Calculated properties

Task: estimate the LDA+U result for orthorhombic CuGeO<sub>3</sub> (remark: not the ground state).
Answer: net spin moment 0.20 μB per atom

Task: estimate the SOGGA result for orthorhombic cadmium vanadium oxide (CdVO<sub>3</sub>) in Cmcm, #63.
Answer: net spin moment 0.20 μB per atom
In the lab, CdVO3 (Pnma) shows a net moment of 0.2 μB/atom (roughly, at 2 K, by SQUID magnetometry, on a polycrystal).